Calculations on orthorhombic gold dioxide (AuO₂) in Fmmm (+3% biaxial strain parallel to (001)) with LAK yield a density of states N(E) averaged over approximately EF ± 0.2 eV of 0.842 states/eV per atom and an average vF of 2.479 10⁵ m/s.
With DFT-PBEsol, we obtain for monoclinic NbVWO₈ in Cm a theoretical minimum direct energy gap of 1.856 eV.
Calculations on LiCu2 in P-3m1 (on the lattice of LiAg2) with DFT-PBEsol yield a mean nearest-neighbour distance of 2.651 Å and a mean Cu-site bond distance (CN = 12) of 2.795 Å.
With SevenNet-l3i5+D3(BJ) (machine-learned potential), we obtain for rhombohedral LaScAl₂O₆ in R32 a cell volume per atom of 10.3 Å³/atom.
Calculations on tetragonal PbMoO₂S in P4/mmm with MACE-MPA-0 (machine-learned potential) yield a B0 of 105 GPa.
Calculations on HfW2Mo3N6 in P-3m1 (+2.25% biaxial strain in the (11-20) plane) with DFT-PBEsol yield a density of states N(E) averaged over approximately EF ± 0.4 eV of 0.424 states/eV per atom, an E_strain of 23.17 meV/atom and an average of the two in-plane principal stresses (tension taken as positive) of 15.96 GPa.
Calculations on monoclinic HfSnSi₂O₈ in Pm with DFT (r2SCAN) yield a directional harmonic mean hole mass ⟨1/mh*⟩⁻¹ of 1.704 m0.
With DFT-PBEsol, we obtain for hexagonal SrPd₅ in P6/mmm a density of states N(E) averaged over approximately EF ± 0.2 eV of 0.898 states/eV per atom, a GH of 57.24 GPa, an E_VRH of 149.7 GPa, an elastic modulus C11 of 188.3 GPa, an elastic modulus C12 of 86.56 GPa and an elastic modulus C13 of 95.32 GPa.
Calculations on cubic CoPt in Pm3̄m with DFT-PBEsol yield a cell length a of 2.967 Å, a crystallographic density Dx of 16.15 g cm⁻³ and a mean nearest-neighbour distance of 2.570 Å. In experiments on CoPt (P4/mmm), the density is 15.5 g/cm³ (equiatomic permanent-magnet alloy).
Calculations on rhombohedral GaSbSeTe₂ in R3m with PBE+D3(BJ) yield a density of states N(E) averaged over approximately EF ± 0.2 eV of 0.179 states/eV per atom.
With GFN1-xTB (tight binding), we obtain for wurtzite GaAs in P63mc a GH of 29.59 GPa, an E_VRH of 75.32 GPa and an energy relative to zinc blende of 4.92 meV/atom. As measured, GaAs (F-43m) has a shear modulus of 46.6 GPa and a Young's modulus of 119 GPa (single crystal).
Calculations on trigonal ordered Cd₀.₅Zn₀.₅Te in P3m1 with DFT (r2SCAN) (remark: without LO-TO splitting) yield a highest phonon wavenumber at q = 0 (without LO–TO splitting) of 171 1/cm.
With DFT-PBE, we obtain for tetragonal Ba₂SrTi₃O₉ in P4mm (-2.4% biaxial (001) strain at constant perpendicular cell length) a directional harmonic mean hole mass ⟨1/mh*⟩⁻¹ of 1.550 m0 and an average of the two in-plane principal stresses (tension taken as positive) of -10.53 GPa.
With DFT (r2SCAN), we obtain for rhombohedral Zn₂HfSnO₆ in R3 (-0.8% biaxial strain parallel to (101̄0)) a conduction-band effective mass of 0.31 m0.
Calculations on rhombohedral ordered ScIn₀.₅Al₀.₅O₃ in R3 (under an applied pressure of 2 GPa) with r²SCAN+D3(BJ)-ATM yield a theoretical minimum direct energy gap of 4.671 eV.
Calculations on monoclinic In₂Ga₃AlP₆ in Cm (uniaxial strain ∥ [010]: +1.5%) with GFN1-xTB (tight binding) yield an E_strain of 1.533 meV/atom and a uniaxial stress σ (positive in tension) of 1.399 GPa.
With DFT-PBE, we obtain for cubic manganese (Mn) in Im3̄m (remark: not the ground state) a magnetization M of 0.82 Bohr magnetons per atom.
Calculations on LaYNb2O8 in C2 (+4.5% biaxial strain in the (010) plane) with DFT-PBEsol yield a directional harmonic mean hole mass ⟨1/mh*⟩⁻¹ of 1.720 m0, an E_strain of 41.36 meV/atom and an average of the two in-plane principal stresses (tension taken as positive) of 10.54 GPa.
With r²SCAN+rVV10, we obtain for cubic ZrIn₃ in Pm3̄m a density of states N(E) averaged over approximately EF ± 0.2 eV of 0.526 states/eV per atom, a GH of 21.62 GPa, an E_VRH of 59.77 GPa, an elastic modulus C11 of 105.3 GPa, an elastic modulus C12 of 74.49 GPa and an elastic modulus C44 of 27.12 GPa.
With DFT (r2SCAN), we obtain for orthorhombic CaTi₂Cr₂O₉ in Pmmn a highest spin moment of any atom of 2.020 μB.
With DFT-PBE, we obtain for orthorhombic zinc silicon nitride in Pna2₁ (uniaxial [100] strain of +1.5%, laterally clamped) a directional harmonic mean hole mass ⟨1/mh*⟩⁻¹ of 1.152 m0, an E_strain of 2.209 meV/atom and a uniaxial stress σ (positive in tension) of 5.255 GPa.
Calculations on an ultrathin sheet of ordered MoS₁.₅Se₀.₅ (+2.4% equibiaxial in-plane strain) with MS2 (remark: doubtful) yield an IP of 6.01 eV.
Calculations on TaTi2PdSi4 in Pmmm (at 5 GPa) with TPSS yield a density of states N(E) averaged over approximately EF ± 0.2 eV of 0.667 states/eV per atom.
Calculations on trigonal GePbCSn in P3m1 with DFT-PBEsol yield an E_f of 0.74 eV atom⁻¹.
Calculations on tetragonal Ca₂AlTaO₆ in I4/m with DFT (LDA) (remark: doubtful) yield a directional harmonic mean hole mass ⟨1/mh*⟩⁻¹ of 1.880 m0.
With GLLB-SC, we obtain for antifluorite sodium selenide in Fm3̄m (+2% biaxial strain parallel to (110)) (remark: doubtful) a directional harmonic mean hole mass ⟨1/mh*⟩⁻¹ of 1.150 m0.
Calculations on tetragonal MgPbBi₂ in P4/mmm (-2.4% biaxial strain parallel to (001)) with PET-OMAD-S (machine-learned potential) yield a cell volume per atom of 27.8 Å³/atom.
Calculations on rhombohedral Co₂Ni₃Cu₂ in R3m with DFT-PBE yield a magnetization M of 0.73 Bohr magnetons per atom.
With DFT-PBE, we obtain for tetragonal B₂AsSb in P4̄m2 (remark: without LO-TO splitting) a highest phonon wavenumber at q = 0 (without LO–TO splitting) of 659 1/cm.
With PET-OMat-S (machine-learned potential), we obtain for trigonal ZrWMo₂N₄ in P3̄m1 (-1.2% biaxial strain parallel to (0001)) an E_strain of 5.705 meV/atom and an average of the two in-plane principal stresses (tension taken as positive) of -7.442 GPa.
Calculations on Sn2GeSi3N8 in Pm (+3.6% biaxial strain in the (001) plane) with DFT-PBEsol yield an E_strain of 23.62 meV/atom and an average of the two in-plane principal stresses (tension taken as positive) of 8.433 GPa.
With DFT (r2SCAN), we obtain for CsLaNb2O7 in P4/mmm a cell volume per atom of 15.7 Å³/atom. In the lab, it shows a volume of 15.49 Å³/atom (296 K, diffraction).